Formula; Space group; System; measured; Theory; Remark; Volume per atom [Å3/atom]
Ba2CoGa; R3m; -; -; MS-B86bl; -; 36.1
Sr5SSe4; I4/mmm, tetragonal; P = 2 GPa; -; PBEsol; -; 28.0
CoIr3; P4/mmm, tetragonal; -; -; MACE-MPA-0 (machine-learned potential); -; 13.7
LaYCu2S4; P-3m1, trigonal; +0.75% (11-20) biaxial strain; -; PET-OMat-S+D3(BJ) (machine-learned potential); -; 26.9
Cd3ZnSe4; I-42m, tetragonal; -; -; r2SCAN0; -; 26.9
ZnMoN2; P63/mmc, hexagonal; -; -; SOGGA11; -; 9.7
Ga7P5Sb2; R3m, rhombohedral; -; -; PBEsol; -; 22.4
Sr2PoS; P4/mmm, tetragonal; -; -; PET-MAD-S 1.6 (machine-learned potential); -; 33.8
CaAgIn2; R3m, rhombohedral; -; -; MS0; -; 26.1
InGa3SbAs3; Amm2, orthorhombic; -; -; SevenNet-0 (machine-learned potential); -; 26.7
SiGeN2O; P1, triclinic; +1.5% (001) biaxial strain; -; HSE06; -; 12.5
CsMgAgSe2; Cmme, orthorhombic; -; -; PET-OMAD-S+D3(BJ) (machine-learned potential); -; 26.9
CaPbSe2; R-3m, rhombohedral; -; -; r2SCAN; -; 28.1
SnSi3; P-4m2; +1.5% uniaxial strain along [100]; -; PET-MAD-S 1.6 (machine-learned potential); -; 23.7
FeRu3Pt8; C2/m; -; -; PBEsol; not the ground state; 14.4
In4Ga3Sb3As4; R3m, rhombohedral; -; -; PET-OMAD-S (machine-learned potential); -; 28.4
Sc4Au3In; R-3m; -; -; LDA; -; 18.7
PbGe2Br6; C2/m, monoclinic; -; -; LDA; doubtful: it relaxed to a cell whose proportions differ from the given one's by over 8%; 35.5
NaSrZnAs; Imm2; -; -; r2SCAN; -; 25.1
MnP-type NiSi; -; -; volume 12.09 Å³/atom (diffraction); optB88-vdW; -; 12.4
BaPdTe; F-43m; -; -; r2SCAN-L; -; 30.5
TaMoGe2Si2; Amm2; -; -; r2SCAN+SOC; -; 14.7
TiNbWAl; P4mm, tetragonal; P = 2.5 GPa; -; vdW-DF3-opt2; -; 16.1
BaCuGe; P63/mmc, hexagonal; -; -; r2SCAN; -; 26.0
Li4Cl3Br; Pm-3m, cubic; -; -; r2SCAN; -; 17.7
Sr2CuO3; Immm, orthorhombic; -1.2% (001) biaxial strain; unstrained Sr2CuO3 (Immm): volume 14.54 Å³/atom (diffraction); HSE06; -; 14.3
Sn2GeSi; Pmm2, orthorhombic; +0.75% (001) biaxial strain; -; r2SCAN; -; 28.1
CuAlSnS4; I-4, tetragonal; -; -; PBEsol; -; 21.1
MnMoF6; R-3, rhombohedral; -; -; PET-OMat-S (machine-learned potential); -; 16.2
La4Ga2N; I4/mmm, tetragonal; -; -; LDA; -; 26.6
YInSe2; R-3m, rhombohedral; -; -; r2SCAN50; -; 28.7
MgAg3; I4/mmm; -; MgAg3 (Pm-3m): volume 17.34 Å³/atom (diffraction); PET-OMat-S (machine-learned potential); -; 17.9